GGA-PBEsol predicts that orthorhombic CaYAg$_{2}$Ga$_{4}$ [Amm2] ([100] axis strained uniaxially by -1.5%) has a mean atomic volume of 19 Å³/atom.

GFN1-xTB (tight binding) gives trigonal Ge$_{6}$SiC [P3m1] a mean atomic volume of 21 Å³/atom.

LDA gives rhombohedral PbAs$_{2}$S$_{4}$ [R$\bar{3}$m] a mean atomic volume of 21 Å³/atom. As measured, PbAs2S4 (Pnma) has a volume of 23.16 Å³/atom (diffraction).

r²SCAN+D3(BJ) predicts that monoclinic XeC$_{2}$O$_{4}$F$_{2}$ [C2/m] (at 1.5 GPa) has a mean atomic volume of 15 Å³/atom.

GGA-PBEsol gives BaSbAs2 [C2/m] (at 2 GPa) a mean atomic volume of 27 Å³/atom.

r²SCAN+rVV10 gives CdPb4SeTe4 [Imm2] a mean atomic volume of 33 Å³/atom.

GFN1-xTB (tight binding) gives monoclinic CGeSi$_{3}$ [C2/m] (at 8 GPa) a mean atomic volume of 17 Å³/atom.

MACE-MPA-0 (machine-learned potential) predicts that monoclinic CaGa$_{4}$O$_{7}$ [C2/c] ([100] axis strained uniaxially by +2.4%) has a mean atomic volume of 14 Å³/atom. In the lab, unstrained CaGa4O7 (C2/c) shows a volume of 13.36 Å³/atom (diffraction).